Within r²SCAN, Al2GaB2P5 in Cm (+1.5% uniaxial strain along [010]) is found to have a volume of 16.8 Å3/atom.
BaAg4La in F-43m was studied in LAK, where its volume equals 27.4 Å3/atom.
Within r²SCAN, MgCdSSe in R3m (-1.5% biaxial strain in the (0001) plane) is found to have a volume of 25.2 Å3/atom.
Within GGA-PBEsol, ordered CdSe0.5S0.5 in P-4m2 (1 + 1 superlattice) is found to have a volume of 26.4 Å3/atom.
Within r²SCAN, CoPtCu in Imm2 is found to have a volume of 12.8 Å3/atom.
BaZnGe in P63/mmc (+0.8% biaxial strain in the (0001) plane) was studied in GGA-PBEsol, where its volume equals 26.9 Å3/atom. In the lab, unstrained BaZnGe (P63/mmc) shows a volume of 27.68 Å³/atom (diffraction).
TaPt5 in P2/m was studied in optPBE-vdW, where its volume equals 16.1 Å3/atom.
Mg5ZnO6 in P-3m1 (+0.75% biaxial strain in the (0001) plane) was studied in PET-OMat-S (machine-learned potential), where its volume equals 9.9 Å3/atom.
Hf5Pt3 in P-4m2 was studied in LDA, where its volume equals 17.7 Å3/atom.
SrCa2Te3 in P-3m1 was studied in HSE06, where its volume equals 34.1 Å3/atom.
Within MS1, ScRhPtZn in F-43m is found to have a volume of 15.1 Å3/atom.
Within GGA-PBEsol, In2TeSeH2 in P-6m2 is found to have a volume of 17.5 Å3/atom.
Within HSE12s, VCrB2 in Amm2 (at 5 GPa) is found to have a volume of 8.2 Å3/atom.
Within r²SCAN, VRh3 in P63/mmc is found to have a volume of 13.4 Å3/atom. Experimentally, VRh3 (Pm-3m) has a volume of 13.66 Å³/atom (diffraction).
Within LDA, CsAlSeS in Ama2 (-0.5% uniaxial strain along [001]) is found to have a volume of 32.8 Å3/atom.
Within rVV10, ordered InTe0.25Se0.5S0.25 in Cm (-4.5% biaxial strain in the (100) plane) is found to have a volume of 29.8 Å3/atom.
Within r²SCAN, RbLiWO4 in I-4 is found to have a volume of 18.7 Å3/atom.
Within vdW-DF2, zinc blende ZnO (-1.6% biaxial strain in the (110) plane) is found to have a volume of 12.8 Å3/atom. When unstrained ZnO (P63mc) is measured, the volume is 11.80 Å³/atom (diffraction).
MnHgCl2 in C2/m was studied in SOGGA, where its volume equals 24.8 Å3/atom.
Within GGA-PBEsol, PbCd3TeSSe2 in Cm is found to have a volume of 29.4 Å3/atom.
epsilon-Mn4N was studied in r²SCAN, where its volume equals 12.7 Å3/atom. Experimentally, Mn4N (Pm-3m) has a volume of 11.57 Å³/atom (diffraction).
Within r²SCAN+SOC, ScZn2 in P-3m1 is found to have a volume of 16.7 Å3/atom.
Within BLYP, Y3CuZn2Al3 in P-62m is found to have a volume of 20.8 Å3/atom.
Cd2Be2S3Se in Amm2 was studied in revTPSS, where its volume equals 20.2 Å3/atom.
Within PET-OMat-S (machine-learned potential), ordered In0.4Ga0.4Al0.2As in I-4m2 (+1.6% biaxial strain in the (001) plane) is found to have a volume of 26.4 Å3/atom.
Rb2AuI in P4/mmm was studied in GGA-PBEsol, where its volume equals 37.2 Å3/atom.
ordered In0.25Al0.75As in Pmm2 was studied in HISS, where its volume equals 23.8 Å3/atom.
Within MACE-MPA-0 (machine-learned potential), Ta2MoCu6Al3 in Cmmm is found to have a volume of 13.5 Å3/atom.
Within GGA-PBEsol, AgGaSe2O8 in C2/m is found to have a volume of 13.5 Å3/atom.
Within r²SCAN+D4, ordered Ca2NCl0.5I0.5 in R-3m (+1.2% biaxial strain in the (11-20) plane) is found to have a volume of 21.0 Å3/atom.
D1a MoNi4 (+1.5% biaxial strain in the (001) plane) was studied in HSE06, where its volume equals 11.4 Å3/atom. As measured, unstrained MoNi4 (I4/m) has a volume of 11.66 Å³/atom (diffraction).
Within PET-OMAD-S (machine-learned potential), Ta3Ru in P4/mmm is found to have a volume of 16.5 Å3/atom.